Simulation summary

Mg2CdF6 in P42/mnm; GGA-PBEsol; volume 12.3 Å^3/atom
LiCo6Ni4 in P-3m1; r²SCAN; volume 10.7 Å^3/atom
LiPtAl2 in Fm-3m; r²SCAN; volume 13.8 Å^3/atom [experiment: volume 13.44 Å³/atom (diffraction)]
Ba17HgSb6(BO3)6 in P31m; HSEsol; volume 24.0 Å^3/atom
BiMg2VO6 in Cmcm; r²SCAN; volume 13.3 Å^3/atom
K2MnAs2O7 in P-421m; r²SCAN+U; volume 16.8 Å^3/atom
NaTaO3 in R-3c; r²SCAN+U; volume 11.8 Å^3/atom [experiment: NaTaO3 (Pnma): volume 11.74 Å³/atom (diffraction)]
K2Mg3Cl8 in R-3m; r²SCAN+rVV10; volume 26.0 Å^3/atom
K2VSbSe2S3 in P21/m; r²SCAN+rVV10; volume 29.0 Å^3/atom
LaZn3As3 in Cm; r²SCAN; volume 22.3 Å^3/atom [experiment: LaZn3As3 (Pnma): volume 21.41 Å³/atom (296 K, diffraction)]
Hf5Sb3 in I4/mcm; LDA; volume 20.6 Å^3/atom
LiBaAgSiS4 in I-4; r²SCAN; volume 22.5 Å^3/atom
KYSiS4 in P21; r²SCAN+rVV10; volume 24.1 Å^3/atom
HgZn13Ga2Al2S16Cl8 in P-4; r²SCAN+rVV10; volume 21.5 Å^3/atom
Gd2NH3 in Pn-3m; r²SCAN; volume 12.9 Å^3/atom
Fe2Au in I41/amd; r²SCAN; volume 14.1 Å^3/atom
In4P3N9 in P21; HSE; volume 13.1 Å^3/atom
La2Ir in Pnma; revTPSS; volume 32.7 Å^3/atom
Ti4Nb2S9 in P-3m1; r²SCAN+rVV10; volume 17.8 Å^3/atom
Cu2HgSnTeSe3 in Cm; r²SCAN+rVV10; volume 25.6 Å^3/atom
MgAl2SnP4 in Pc; r²SCAN; volume 22.6 Å^3/atom
Ba3MgAu5 in Pmmn; r²SCAN; volume 28.9 Å^3/atom
ilmenite-type ZnTiO3 in R-3; r²SCAN+U; volume 10.3 Å^3/atom
RaSc2Os in P4/nmm; r²SCAN; volume 35.2 Å^3/atom
La4Sb3F3 in R-3m; r²SCAN+rVV10; volume 25.3 Å^3/atom
Mo5TcGe6Si6 in P2/c; r²SCAN; volume 14.9 Å^3/atom
Lu2Ti3O7S2 in P21/m; HSE; volume 15.7 Å^3/atom
Tl2CdO2 in P63mc; r²SCAN; volume 19.1 Å^3/atom
Ag12V12BrF71 in Pm; r²SCAN; volume 14.8 Å^3/atom
NaBiS2 in C2/c; r²SCAN+rVV10; volume 23.4 Å^3/atom
La4Si4O13 in P-1; r²SCAN; volume 14.7 Å^3/atom
CoSiTe in P21/c; r²SCAN+rVV10; volume 16.9 Å^3/atom